MgZnO2 (space group Cm) (at 6 GPa) was studied in mBJ, where its effective mass of electrons equals 0.40 m₀.

AuLiO (space group Fddd, No. 70) was studied in optB88-vdW (remark: doubtful: it relaxed to a cell whose proportions differ from the given one's by over 8%), where its effective mass of electrons equals 1.07 m₀.

CdSnSi2O6 (space group C2/c) (+2.4% biaxial strain in the (001) plane, other dimensions held) was studied in TPSS, where its effective mass of electrons equals 1.70 m₀.

AlGa3In2As6 (space group P1, No. 1) (under biaxial strain of +2.4% in the (001) plane, other dimensions fixed) was studied in r²SCAN, where its effective mass of electrons equals 0.04 m₀.

Within optB88-vdW, BiNb2TaO10 (space group Amm2, No. 38) (lattice fixed to that of TaNb2VO10) is found to have an effective mass of electrons of 0.99 m₀.

Zr3GeO8 (space group C2/m, No. 12) (lattice fixed to that of Sn3GeO8) was studied in PBE+rVV10L, where its effective mass of electrons equals 0.63 m₀.

SnTiBa2O6 (space group P4/mmm, No. 123) was studied in optB88-vdW (remark: doubtful), where its effective mass of electrons equals 0.42 m₀.

YNbO4 (space group P-4m2) (at 8 GPa) was studied in r²SCAN (remark: doubtful), where its effective mass of electrons equals 0.67 m₀.

Within rSCAN, a sheet of SnPtS4 is found to have an effective mass of electrons of 0.50 m₀.

Within r²SCAN+D3(BJ)-ATM, PtZrS4 (space group P2/c, No. 13) is found to have an effective mass of electrons of 1.05 m₀.

tetragonal Ruddlesden-Popper Hf2Sr3O7 (under an applied pressure of 3 GPa) was studied in r²SCAN, where its effective mass of electrons equals 0.50 m₀.

VTa3O10 (space group Amm2, No. 38) was studied in GGA-PBE (remark: doubtful), where its effective mass of electrons equals 1.36 m₀.

ScPb2TaO6 (space group Pmm2) (-3% uniaxial strain along [100], other dimensions held) was studied in r²SCAN, where its effective mass of electrons equals 0.34 m₀.

Within r²SCAN+D4, InBi3S3Se3 (space group R3m, No. 160) is found to have an effective mass of electrons of 0.19 m₀.

When unstrained TiSrO3 (I4/mcm) is measured, the electron mass is 1.5 m_e (single crystal, quantum oscillations). Within GGA-PBE, tetragonal TiSrO3 (space group I4/mcm, No. 140) (biaxially strained by -3% in the (001) plane) (remark: doubtful) is found to have an effective mass of electrons of 0.71 m₀.

AlIn3N4 (space group Pm, No. 6) was studied in GGA-PBEsol, where its effective mass of electrons equals 0.07 m₀.